TlFeI3 (Pnma): theory against experiment

Volume. Calculations give 33.14 Å³/atom with r2SCAN+rVV10, 33.71 Å³/atom with r2SCAN+U+rVV10 and 35.19 Å³/atom with r2SCAN+U. Experiment gives 33.77 Å³/atom (diffraction).